When trigonal C8 Nb3 Si5 (P3m1, no. 156) is calculated with PET-OMAD-S (machine-learned potential), the volume is 11.7 Å³/atom.
When antiperovskite Ba3SnO (Pm-3m, no. 221) (-3% [001] uniaxial strain) is calculated with r2SCAN meta-GGA, the volume is 32.1 Å³/atom. As measured, unstrained Ba3SnO (Pm-3m) has a volume of 32.34 Å³/atom (diffraction).
When MgCr2O4 (Fd-3m) is calculated with PET-OMat-S (machine-learned potential) (remark: not the ground state), the volume is 10.9 Å³/atom. When it is measured, the volume is 10.33 Å³/atom (diffraction).
We ran r2SCAN meta-GGA on hexagonal In1 Pd3 Sn2 (P6/mmm, no. 191) (P6/mmm chemical order, 60% hetero-pairs) and found that its volume is 20.5 Å³/atom.
We ran HSE06 hybrid DFT on tetragonal Ca1 Sr1 Te4 (P4/nbm, no. 125) (+1.6% [110] uniaxial strain) and found that its volume is 33.5 Å³/atom.
We ran DFT (PBEsol) on monoclinic As4 Ge1 Hg2 Si1 (C2, no. 5) and found that its volume is 24.6 Å³/atom.
We ran SevenNet-0 (machine-learned potential) on orthorhombic Ge1 O4 Zr1 (Pmmm, no. 47) and found that its volume is 11.7 Å³/atom. As measured, Ge1 O4 Zr1 (I41/a) has a volume of 10.41 Å³/atom (diffraction).
When In3AlN3Sb (P3m1) is calculated with SCAN+rVV10, the volume is 18.1 Å³/atom.
We ran rVV10 on CuSnO2 (C2/m) (-1.5% biaxial strain in the (010) plane) and found that its volume is 17.1 Å³/atom.
When tetragonal Mn2 Si1 V1 (P4/mmm, no. 123) ((001) plane strained biaxially by +3%) is calculated with vdW-DF2, the volume is 12.4 Å³/atom.
When orthorhombic As1 Ga1 In3 P3 (Amm2, no. 38) is calculated with BEEF-vdW, the volume is 26.1 Å³/atom.
When wurtzite-derived β-CuGaO2 is calculated with MACE-MPA-0 (machine-learned potential), the volume is 12.4 Å³/atom. When it is measured, the volume is 11.90 Å³/atom (293 K, diffraction).
We ran PET-OMAD-S (machine-learned potential) on CdTiO3 (Pnma) (+1.6% uniaxial strain along [001]) and found that its volume is 11.0 Å³/atom. As measured, unstrained CdTiO3 (Pna21) has a volume of 11.03 Å³/atom (diffraction).
When Fe3Pt2 (P63/mmc) is calculated with DFT (PBEsol), the volume is 15.8 Å³/atom.
We ran GFN1-xTB (tight binding) on rhombohedral Co2 Pd1 Si4 (R-3m, no. 166) and found that its volume is 14.3 Å³/atom.
When Ca2MnO3 (Immm) (+3.6% uniaxial strain along [010]) is calculated with rigid-ion Morse (force field), the volume is 13.1 Å³/atom.
When cubic Cu3 Ga1 (Fm-3m, no. 225) is calculated with r2SCAN meta-GGA, the volume is 12.2 Å³/atom.
When triclinic Al1 S2 (P-1, no. 2) is calculated with DFT-LDA (remark: doubtful: it relaxed to a cell whose proportions differ from the given one's by over 8%), the volume is 20.5 Å³/atom.
We ran r2SCAN meta-GGA on rhombohedral Na2 O6 Te1 Zr1 (R-3, no. 148) and found that its volume is 11.9 Å³/atom.
When thortveitite-type In2Ge2O7 (C2/m) (-1.2% biaxial strain in the (100) plane) is calculated with HSE06 hybrid DFT, the volume is 12.8 Å³/atom. Experiment gives unstrained In2Ge2O7 (C2/m) a volume of 12.73 Å³/atom (300 K, diffraction).
We ran GFN1-xTB (tight binding) on monoclinic Bi6 S2 Te7 (C2/m, no. 12) ((100) plane strained biaxially by -3%) and found that its volume is 28.7 Å³/atom.
When orthorhombic Pb3 S2 Te1 (Immm, no. 71) is calculated with DFT-LDA, the volume is 27.3 Å³/atom.
We ran MACE-MPA-0 (machine-learned potential) on orthorhombic Co4 Ni1 Pd3 (Immm, no. 71) and found that its volume is 12.8 Å³/atom.
We ran r2SCAN meta-GGA on AgAu3O4 (P-1) (P-1 order with 57% unlike pairs) and found that its volume is 15.5 Å³/atom.